Computed values

At the HSE06 level, MgS<sub>2</sub> (Pa-3) shows a theoretical direct gap E<sub>g</sub>^dir of 3.78 eV.

When Bi2Ti2O7 (Fd-3m) is measured, the band gap is 3.0 eV. At the r²SCAN+rVV10 level, bismuth pyrotitanate (I-42d) shows a theoretical direct gap E<sub>g</sub>^dir of 2.85 eV.

According to HSE06, tetragonal scheelite bismuth vanadate (I4<sub>1</sub>/a) has a theoretical direct gap E<sub>g</sub>^dir of 3.37 eV.

According to r²SCANh, lithium zinc niobate (Imma) has a theoretical direct gap E<sub>g</sub>^dir of 3.35 eV, a theoretical band gap including spin-orbit coupling of 3.17 eV, a D<sub>calc</sub> of 5.00 g/cm³ and an energy relative to competing phases of 81 meV per atom.

Measurements on GaS (3-layer polytype, R-3m) find a band gap of 2.55 eV (film, room-temperature photoluminescence). Measurements on GaS (hexagonal, P63/mmc) find a density of 3.75 g/cm³. According to HSEsol, gallium(II) sulfide (R-3m) has a theoretical direct gap E<sub>g</sub>^dir of 2.77 eV, a D<sub>calc</sub> of 3.80 g/cm³ and an energy relative to competing phases of 6 meV per atom.

According to r²SCAN, NaBaCdGaS<sub>4</sub> (I-4) has a theoretical direct gap E<sub>g</sub>^dir of 2.64 eV.

In the lab, SiSe2 (Ibam) shows a density of 3.65 g/cm³. In the lab, SiSe2 (phase not stated) shows a band gap of 2.4 eV. According to HSE06, SiSe2 (I-42d) has a theoretical direct gap E<sub>g</sub>^dir of 3.53 eV, a theoretical band gap including spin-orbit coupling of 3.37 eV, a D<sub>calc</sub> of 3.87 g/cm³ and an energy relative to competing phases of 39 meV per atom.

According to HSE06, Co4Cr2O9 (Pbcn) has a theoretical direct gap E<sub>g</sub>^dir of 3.10 eV.

At the HSE06 level, Hf<sub>3</sub>ZrO<sub>8</sub> (I-42m) shows a theoretical direct gap E<sub>g</sub>^dir of 6.19 eV.

At the r²SCAN level, CsNaCaI<sub>3</sub>Br (Cmc2<sub>1</sub>) shows a theoretical direct gap E<sub>g</sub>^dir of 3.94 eV.

At the r²SCAN+rVV10 level, Li2BeSe2 (Ibam) shows a theoretical direct gap E<sub>g</sub>^dir of 3.75 eV.

According to PBEsol, LaCd<sub>2</sub>ZnP<sub>3</sub> (Cmcm) has a theoretical direct gap E<sub>g</sub>^dir of 1.10 eV.